DFT results

DFT (PBEsol) predicts that Fe7Pt3PdNi3 (P4mm) (at the lattice parameters of Fe7Co3PdNi3) has a net magnetic moment μ of 1.55 μB per atom.

DFT (PBEsol) predicts that CoNi5 (C2/m) (under biaxial strain of -2% in the (001) plane) has a net magnetic moment μ of 0.77 μB per atom.

hybrid DFT (HSE06) gives LaVO3 (Imma) a net magnetic moment μ of 0.40 μB per atom.

DFT (PBEsol) predicts that cubic perovskite SrFeO3 (Pm-3m) (spins up-up-down) has a net magnetic moment μ of 0.24 μB per atom. In experiments on SrFeO3 (Pm-3m), the saturation moment per atom is 0.7 μB (in a saturating field, 4 K, pulsed-field magnetization along [111]).

DFT (r2SCAN) predicts that FeCo2Ga4 (I4/mmm) ((001) in-plane biaxial strain of +2.4%, no out-of-plane cell relaxation) (remark: doubtful) has a net magnetic moment μ of 0.03 μB per atom.

optPBE-vdW predicts that RhFe (I41/amd) has a net magnetic moment μ of 1.40 μB per atom. Experiment gives RhFe (CsCl-type, Pm-3m) a saturation moment per atom of 1.85 μB (polycrystal, 52.0 at.% Rh; high-temperature ferromagnetic phase, extrapolated to 0 K, magnetization).

hybrid DFT (HSE06) predicts that Y2MnS4 (Cmc21) (spins alternating (001) planes) has a net magnetic moment μ of 0.00 μB per atom.

DFT (r2SCAN) predicts that NaCuMnSe2 (Cm) (+1.6% biaxial strain in the (001) plane) has a net magnetic moment μ of 0.00 μB per atom.